1. AlB2-type scandium diboride: DFT-PBEsol bulk modulus K 201 GPa [measured: bulk modulus 196 GPa (powder, high-pressure X-ray diffraction)]
2. cubic indium monophosphide in F-43m, cubic, under an applied pressure of 6 GPa: PBEsol+D3(BJ) atomic volume 23.4 Å³/atom [measured: InP (F-43m) at ambient pressure: volume 25.27 Å³/atom (diffraction)]
3. ordered Mg0.5Cd0.5Se in P-4m2, tetragonal: PET-MAD-S 1.6 (machine-learned potential) average κL at 300 K 8.652 W/m-K, lattice contribution to the thermal conductivity normal to the c axis at 300 K 9.327 W/m-K, c-axis κ_lat at 300 K 7.300 W/m-K, isotropic average of the lattice thermal conductivity tensor at 300 K in the absence of isotopic disorder 9.044 W/m-K
4. cubic boron monoarsenide, biaxially strained by +2.4% in the (111) plane, cell otherwise fixed: DFT-HSE06 calculated band gap 1.82 eV [measured: unstrained BAs (zincblende, F-43m): band gap 1.82 eV]
5. caesium silver bismuth bromide double perovskite: DFT-PBE calculated band gap 1.28 eV [measured: band gap 1.95 eV (double perovskite, single crystal, indirect)]
6. hcp elemental cadmium in P6_3/mmc, hexagonal, ε_biax = +1.5% in the (10-10) plane: RPBE+D3 avg. Fermi velocity vF 11.68 10⁵ m/s, average in-plane normal stress (+ tensile, − compressive) 1.086 GPa
7. TiMoCu2 in Pmmm, orthorhombic: DFT-PBEsol intrinsic resistivity at 300 K 23.4 μΩ cm
8. HfTa2C3 in I4/mmm, tetragonal: DFT-PBEsol intrinsic resistivity at 300 K 17.9 μΩ cm
9. Nb2BAs in P6_3/mmc, hexagonal: DFT-PBEsol theoretical density 7.750 g/cc, mean NN distance 2.367 Å, cell parameter a 3.347 Å, cell parameter along the c axis 11.99 Å, mean distance between the boron site and the 6 closest atoms 2.278 Å
10. TiSiC2 in R3m: DFT-PBE lowest zone-center optical phonon frequency (negative if imaginary) 172.0 cm-1
11. wurtzite boron nitride: PET-OMAD-S (machine-learned potential) C44 312.7 GPa, polycrystalline Poisson's ratio ν (Hill average) 0.130, longitudinal sound velocity vl (polycrystalline) 15.53 km s⁻¹, transverse wave speed cT in a polycrystalline solid 10.13 km s⁻¹, Debye characteristic temperature from elastic data 1832 K [measured: longitudinal speed of sound 16000 m/s (wurtzite, orientational average, inelastic X-ray scattering), transverse speed of sound 11450 m/s (wurtzite, orientational average, inelastic X-ray scattering), Debye temperature 1400 K (wurtzite, 300 K); BN (F-43m): Poisson's ratio 0.12 (single crystal, dense-aggregate value from single-crystal elastic constants)]
12. MoTiGe2Si2 in F222, orthorhombic: PET-MAD-S 1.6 (machine-learned potential) (remark: without LO-TO splitting) ω_max(Γ) 363 cm-1
13. rock salt strontium monosulfide in Fm-3m, cubic: GLLB-SC calculated band gap 4.87 eV [measured: band gap 4.1 eV]
14. fluorite-type CoSi2 in Fm-3m: GFN1-xTB (tight binding) atomic volume 13.7 Å³/atom [measured: volume 12.87 Å³/atom (diffraction)]
15. ZrWN in P3m1, trigonal: DFT-PBEsol (remark: doubtful) intrinsic resistivity at 300 K 18.9 μΩ cm
16. ordered AlAs0.25P0.75 in P-4m2, tetragonal: PET-MAD-S 1.6 (machine-learned potential) (remark: without LO-TO splitting) ω_max(Γ) 470 cm-1
17. BeZn2S2Se in P3m1, trigonal, ε_biax = -1.5% in the (0001) plane: DFT-PBEsol atomic volume 18.2 Å³/atom
18. K2MgF4 in I4/mmm, tetragonal: DFT-r2SCAN calculated band gap 7.52 eV
19. Al3P2As in P3m1, trigonal: DFT-PBE atomic volume 21.9 Å³/atom
20. beta-elemental tin, ε_biax = -2.4% in the (001) plane: DFT-PBEsol atomic volume 26.0 Å³/atom [measured: unstrained Sn (I41/amd): volume 27.05 Å³/atom (diffraction)]
21. Mo2SiP in P-6m2, hexagonal: DFT-PBEsol atomic volume 14.3 Å³/atom
22. IrCuAl4 in I422: DFT-PBEsol bulk modulus K 138 GPa
23. hcp Zn in P63/mmc, -2.4% biaxial strain in the (0001) plane: DFT-PBEsol density of states N(E) averaged over approximately EF ± 0.2 eV 0.206 states/eV per atom, polarization-averaged intraband plasma energy 9.203 eV, basal-plane Drude plasma energy ħω_p 8.760 eV, unscreened plasma frequency along c 10.03 eV, directionally averaged resistivity–mean free path product 9.026 10⁻¹⁶ Ω m², ρλ figure of merit for basal-plane transport 9.502 10⁻¹⁶ Ω m² [measured: unstrained Zn (P63/mmc): plasma energy 10 eV]
24. RuIr in P4/mmm: DFT-PBEsol (remark: without LO-TO splitting) ω_max(Γ) 179 cm-1
25. tantalum diantimonide in C2/m, monoclinic: DFT (LDA) density of states N(E) averaged over approximately EF ± 0.2 eV 0.135 states/eV per atom
26. Cu3AsS4 in I-42m, tetragonal: optB88-vdW (remark: doubtful: it includes the strain energy of another functional's geometry) ΔEf -0.31 eV atom⁻¹ [measured: Cu3AsS4 (Pmn21): formation enthalpy -172.2 kJ/mol, or -0.2231 eV/atom (powder, 298 K, EMF)]
27. NbRuSi in F-43m, cubic, keeping the VRuSi lattice: rev-vdW-DF2 density of states N(E) averaged over approximately EF ± 0.2 eV 1.055 states/eV per atom, avg. Fermi velocity vF 3.662 10⁵ m/s
28. B2NP in I-42d, tetragonal, ε_biax = +0.5% in the (110) plane: DFT-PBEsol calculated Eg^dir 2.208 eV
29. alpha-alane (aluminium hydride): DFT-PBEsol Hill-averaged shear modulus GH 47.30 GPa, polycrystalline Young's modulus (Hill) 99.86 GPa, C11 86.75 GPa, C12 -9.58 GPa, C13 19.23 GPa
30. InGa2PAs2 in I-4m2, tetragonal: PET-OMat-S (machine-learned potential) bulk modulus K 60 GPa
31. TlYTe2 in R-3m, rhombohedral, keeping the TlSbTe2 lattice: DFT-PBEsol mean NN distance 3.128 Å, mean distance between the yttrium site and the 6 closest atoms 3.061 Å
32. body-centered cubic metallic lithium, input structure in space group I-43d: DFT (LDA) calculated band gap 0.00 eV [measured: band gap 0 eV (bcc, a metal, no gap)]